Simulation summary

GFN1-xTB (tight binding) gives In3P2As [P3m1] an atomic volume of 27 Å3/atom.

r²SCAN+D3(BJ) predicts that SnZnO2 [P4mm] has an atomic volume of 17 Å3/atom.

RPBE gives SrZn2Sb2 [P-3m1] (-3% uniaxial strain parallel to [11-20]) an atomic volume of 29 Å3/atom. Experimentally, unstrained SrZn2Sb2 (P-3m1) has a volume of 27.06 Å³/atom (diffraction).

PBE gives Sc2Mn3Si [P63/mmc] an atomic volume of 14 Å3/atom.

PBEsol gives BaAlGe [P-6m2] an atomic volume of 28 Å3/atom.

r²SCAN predicts that ZrNbTi2Si4 [Pmmm] (at 2.5 GPa) has an atomic volume of 15 Å3/atom.

PBE gives YInGeSiO7 [P1] an atomic volume of 13 Å3/atom.

PET-OMAD-S (machine-learned potential) gives cubic germanium monosulfide [Fm-3m] an atomic volume of 19 Å3/atom. When GeS (Pnma) is measured, the volume is 20.48 Å³/atom (diffraction).

PET-OMat-S (machine-learned potential) gives ordered Ga0.5Al0.5N [P3m1] (at 0.5 GPa) an atomic volume of 11 Å3/atom.

PBE gives ordered Hf0.5Zr0.25Ti0.25Si [Pm] (-1.6% equibiaxial strain in (010)) an atomic volume of 16 Å3/atom.

r²SCAN predicts that KCrS2 [R-3m] (spins ferromagnetic) has an atomic volume of 20 Å3/atom. In experiments on KCrS2 (R-3m), the volume is 19.99 Å³/atom (diffraction).

PBE gives LiBiTi2O6 [Pmm2] (+2.4% uniaxial strain parallel to [100]) an atomic volume of 14 Å3/atom.

PBE+D3(BJ) predicts that platinum disulfide [P-3m1] (+1% equibiaxial strain in (0001)) has an atomic volume of 17 Å3/atom. Experimentally, unstrained PtS2 (P-3m1) has a volume of 18.26 Å³/atom (diffraction).

revPBE gives Cd2HgS3 [I-4m2] an atomic volume of 27 Å3/atom.

PBEsol predicts that Au2InSn [P4/mmm] has an atomic volume of 21 Å3/atom.

r²SCAN gives AuTe2I [Pmma] (-1.5% equibiaxial strain in (010)) an atomic volume of 31 Å3/atom. Experiment gives unstrained AuTe2I (Pmma) a volume of 30.24 Å³/atom (diffraction).

PBE predicts that Ba2TiSnO6 [Pmm2] has an atomic volume of 14 Å3/atom.

PBE gives TaCr5N6 [P-6m2] (+1.5% biaxial strain in the (0001) plane) an atomic volume of 9 Å3/atom.

GFN1-xTB (tight binding) predicts that ordered Sn0.5Ge0.25Si0.25 [P3m1] has an atomic volume of 28 Å3/atom.

MACE-MPA-0 (machine-learned potential) gives GeSc2Se2Te2 [I-4m2] (+1.5% equibiaxial strain in (001)) an atomic volume of 27 Å3/atom.

rev-vdW-DF2 predicts that Mg2PbGeO4 [Cm] has an atomic volume of 13 Å3/atom.

PBE gives bcc Fe [Im-3m] (+1% biaxial strain in the (001) plane) an atomic volume of 11 Å3/atom. Experimentally, unstrained Fe (Im-3m) has a volume of 11.64 Å³/atom (10 K, diffraction).

PBE+D3(BJ) gives SbNbP2Cl2 [P3m1] an atomic volume of 21 Å3/atom.

PET-MAD-S 1.6 (machine-learned potential) predicts that HfTaO4 [R-3m] (-1% uniaxial strain parallel to [0001]) has an atomic volume of 10 Å3/atom.

PET-OMat-S (machine-learned potential) gives Hf2WTiO8 [Pm] (-0.8% equibiaxial strain in (001)) an atomic volume of 12 Å3/atom.

PET-OMAD-S (machine-learned potential) gives Hg3PAs [P-6m2] an atomic volume of 25 Å3/atom.

PET-OMat-S (machine-learned potential) predicts that TaWAl6 [P4/mmm] has an atomic volume of 16 Å3/atom.

PET-OMat-S (machine-learned potential) gives MgSnS2 [P4/mmm] an atomic volume of 22 Å3/atom.

MS2 predicts that silver iodide [Pm-3m] has an atomic volume of 27 Å3/atom. Measurements on AgI (P6mm) find a volume of 34.45 Å³/atom (diffraction).

WC predicts that B2 MgLu [Pm-3m] has an atomic volume of 25 Å3/atom. Experiment gives it a volume of 25.33 Å³/atom (diffraction).

r²SCAN gives Rb2WCl6 [Fm-3m] an atomic volume of 27 Å3/atom. In the lab, it shows a volume of 27.42 Å³/atom (293 K, diffraction).

PBE gives ordered Ge0.2Si0.8 [R-3m] (+0.75% uniaxial strain parallel to [1-100]) an atomic volume of 21 Å3/atom.